Computed values

BLYP run on cubic boron arsenide [F-43m, no. 216] finished: computed smallest direct band-gap energy Eg,dir = 3.29 eV [measured: smallest direct gap = 4.12 eV (zinc blende, 300 K, spectroscopic ellipsometry)]
G0W0 from PBE run on LaCsP4O12 [P2_1, no. 4], structure from r2SCAN relaxation finished: computed smallest direct band-gap energy Eg,dir = 8.76 eV
HSE06 with spin-orbit coupling run on Zn2P2S6 [C2/m], on the r2SCAN+rVV10 structure finished: computed smallest direct band-gap energy Eg,dir = 3.57 eV
revTPSS run on Al2Mn3Si3O12 garnet finished: computed smallest direct band-gap energy Eg,dir = 2.56 eV
r2SCAN0 run on cubic perovskite potassium manganese fluoride finished: computed smallest direct band-gap energy Eg,dir = 6.49 eV
rVV10 run on cesium thiocyanate (CsSCN) [Pnma, no. 62] finished: computed smallest direct band-gap energy Eg,dir = 4.12 eV
GLLB-SC run on chalcopyrite CdSiAs2 [I-42d], on the r2SCAN structure finished: computed smallest direct band-gap energy Eg,dir = 1.29 eV [measured: band gap = 1.55 eV]
B3LYP run on perovskite praseodymium scandate (remark: 4f levels left out) finished: computed smallest direct band-gap energy Eg,dir = 6.30 eV [measured: band gap = 4.74 eV]
HSE run on rock-salt calcium telluride [Fm-3m, no. 225], after r2SCAN+rVV10 structural relaxation finished: computed smallest direct band-gap energy Eg,dir = 3.51 eV
HSEsol run on ZnSeO3 [Pbca] finished: computed smallest direct band-gap energy Eg,dir = 5.84 eV
HSE run on Ta2K3AsSe11 [Cc, no. 9] finished: computed smallest direct band-gap energy Eg,dir = 2.10 eV
B3LYP run on rutile magnesium fluoride [P4_2/mnm, no. 136], structure from r2SCAN relaxation finished: computed smallest direct band-gap energy Eg,dir = 9.71 eV [measured: optical gap = 11.8 eV (single crystal)]